At the PBE+U level, NaScMnO4 (space group Imma) shows a largest atomic spin magnetic moment of 3.180 μB.
At the PBE+U level, MgCoO2 (space group P21/m) shows a largest atomic spin magnetic moment of 2.730 μB.
At the WC level, ordered Mg0.5Zn0.5CoF5 (space group C2) shows a largest atomic spin magnetic moment of 2.953 μB.
According to DFT (PBE), Cr4OS3Cl4 (space group Pmm2) has a largest atomic spin magnetic moment of 3.320 μB.
According to r2SCAN meta-GGA, gaspéite (nickel carbonate) (+1% biaxial strain in the (0001) plane) has a largest atomic spin magnetic moment of 1.686 μB, a strain energy of 1.665 meV atom⁻¹ and a mean in-plane normal stress in the tension-positive convention of 3.274 GPa. As measured, NiCO3 (R-3c) has an ordered moment of 1.9 μB (for Ni, at 4.5 K, by neutron diffraction, on a powder).
According to DFT (PBEsol), KMnH3 (space group Pm-3m) (spins alternating (110) planes) has a largest atomic spin magnetic moment of 3.482 μB and an energy referenced to the solution from a ferromagnetic initial guess of 50.01 meV per Mn atom.
At the HSE06 hybrid DFT level, BiMn2ScO6 (space group R3) (-2.4% biaxial strain in the (0001) plane) shows a largest atomic spin magnetic moment of 4.354 μB.
According to DFT (PBE), Y4Fe13B4 (space group Cmmm) has a largest atomic spin magnetic moment of 2.430 μB.
At the PBE+U level, Ca2YFe3O8 (space group P4/mmm) shows a largest atomic spin magnetic moment of 4.170 μB.
According to LDA+U, NaKNiF4 (space group I4mm) (-2.4% biaxial strain in the (001) plane) has a largest atomic spin magnetic moment of 1.746 μB.
At the PBE+U level, RbBe3NiF9 (space group P-6c2) shows a largest atomic spin magnetic moment of 1.860 μB.
At the DFT (PBE) level, NbZrCrN3 (space group I4mm) (-1% biaxial strain in the (001) plane) (remark: doubtful: differences from other cells or methods may come from unequal k-meshes, smearings or other settings) shows a largest atomic spin magnetic moment of 2.127 μB.
According to DFT (PBEsol), LiFePO4 (lithium iron phosphate) (space group Pnma) (+1% uniaxial strain along [100]) (remark: not the ground state) has a largest atomic spin magnetic moment of 3.584 μB, a strain energy of 0.234 meV atom⁻¹ and a uniaxial normal stress (compression negative) of 1.068 GPa. Experimentally, unstrained LiFePO4 (olivine, orthorhombic, Pnma) has an ordered moment of 4.09 μB (for Fe, quoted from earlier work).
According to PBE+U, Rb2NiSn2O6 (space group C222_1) has a largest atomic spin magnetic moment of 1.780 μB.
At the r2SCAN meta-GGA level, Na3Co3MnO8 (space group R-3m) shows a largest atomic spin magnetic moment of 2.920 μB.
According to DFT (PBE), Co9Zn2In (space group I4mm) has a largest atomic spin magnetic moment of 1.690 μB.
According to rev-vdW-DF2, Mn2P2S3Se3 (space group R3) (+1% biaxial strain in the (0001) plane, other dimensions held) has a largest atomic spin magnetic moment of 4.161 μB, a strain energy of 1.531 meV atom⁻¹ and a mean in-plane normal stress in the tension-positive convention of 1.232 GPa. Measurements on unstrained MnPS1.5Se1.5 (alloy, layered rhombohedral, MnPSe3 type, R-3) find an ordered moment of 4.37 μB (for Mn, 15 K, neutron magnetic PDF).
According to DFT (PBE), AlBiFe2O6 (space group R3) (+1.5% uniaxial strain along [0001]) has a largest atomic spin magnetic moment of 3.662 μB and a hole effective mass (harmonic mean over directions) of 1.718 m₀.
According to PBEsol+U, spinel cadmium chromium sulfide (spins alternating (001) planes) has a largest atomic spin magnetic moment of 3.131 μB. Measurements on CdCr2S4 (normal cubic spinel, Fd-3m) find an ordered moment of 3 μB (single crystal, for Cr, 2 K, SQUID magnetometry).
According to DFT (PBE), perovskite SrVO3 (remark: doubtful) has a largest atomic spin magnetic moment of 0.346 μB.
At the PBE+U level, RbTlV2O6 (space group Pm) shows a largest atomic spin magnetic moment of 0.000 μB.
According to PBE+U, Na3BiCr2O6 (space group C2/m) has a largest atomic spin magnetic moment of 2.970 μB.
According to DFT (PBE), Ca2TiMoO6 (space group I4/m) (on the lattice of Sr2TiMoO6) (remark: doubtful) has a largest atomic spin magnetic moment of 0.463 μB.
According to r2SCAN meta-GGA, Rb6FeO4 (space group P63mc) has a largest atomic spin magnetic moment of 3.910 μB.